Simulation summary

formula & symmetry & case & method & bulk modulus [GPa] & experiment \\
\hline
Ba$_{4}$Ru$_{3}$O$_{10}$ & Cmce, orthorhombic & - & DFT-PBE & 98 & bulk modulus = 113.3 GPa (X-ray diffraction to 5.4 GPa) \\
413 MAX phase AlTi$_{4}$N$_{3}$ & - & - & r²SCANh & 221 & bulk modulus = 185 GPa (sound velocities) \\
1T-VSe$_{2}$ & - & - & PBE+D3, Reuss's bound, as under hydrostatic pressure & 40 & bulk modulus = 46.5 GPa (1T trigonal, 300 K, high-pressure powder x-ray diffraction) \\
InNbO4 & P2/c & - & PET-OMAD, Reuss's bound at 300 K, on a structure that the potential relaxed and DFT didn't & 164 & bulk modulus = 179 GPa (powder, synchrotron X-ray diffraction under pressure) \\
W & - & - & PBE0 & 337 & bulk modulus = 308 GPa (bcc) \\
BaV$_{2}$O$_{6}$·H$_{2}$O & P2$_{1}$2$_{1}$2$_{1}$, orthorhombic & - & vdW-DF-cx & 34 & - \\
hashemite (BaCrO$_{4}$) & - & - & vdW-DF-cx & 54 & bulk modulus = 53 GPa \\
Zn4Si2O7(OH)2·H2O & Imm2 & - & vdW-DF2 & 76 & bulk modulus = 74 GPa (hemimorphite, adiabatic, Hill average from single-crystal moduli) \\
AlAs & - & based on the r2SCAN crystal structure & RPA & 76 & bulk modulus = 74 GPa (zincblende) \\
Ti$_{2}$AlN & P6$_{3}$/mmc, hexagonal & - & r²SCAN+D4 & 171 & bulk modulus = 169 GPa (powder, synchrotron X-ray diffraction in a diamond anvil cell to about 50 GPa) \\
C15 CaAl$_{2}$ & Fd-3m, cubic & - & vdW-DF3-opt2 & 59 & bulk modulus = 47 GPa \\
spinel Sn3N4 & Fd-3m & - & DFT-PBEsol & 177 & bulk modulus = 149 GPa (γ, spinel, equation of state) \\